Benchmark for LiAsF6 (R-3)

Lattice constant a: calculated: PBEsol 5.021 Å; r²SCAN 4.883 Å; PBE 5.167 Å | lab: 5.016 Å (powder XRD)
Highest zone-center phonon (calculated without LO-TO splitting): calculated: PET-OMAD-S (machine-learned potential) 665.4 cm⁻¹; PBE 642.3 cm⁻¹; r²SCAN+rVV10 686 cm⁻¹; PET-OMAD-S+D3(BJ) (machine-learned potential) 671 cm⁻¹; PBEsol 665.3 cm⁻¹; WC 645.8 cm⁻¹; r²SCAN 685 cm⁻¹ | lab: 712 cm⁻¹ (powder, infrared absorption)
Lattice constant c: calculated: PBEsol 13.14 Å; PBE 13.29 Å; r²SCAN 13.04 Å | lab: 13.028 Å (powder XRD)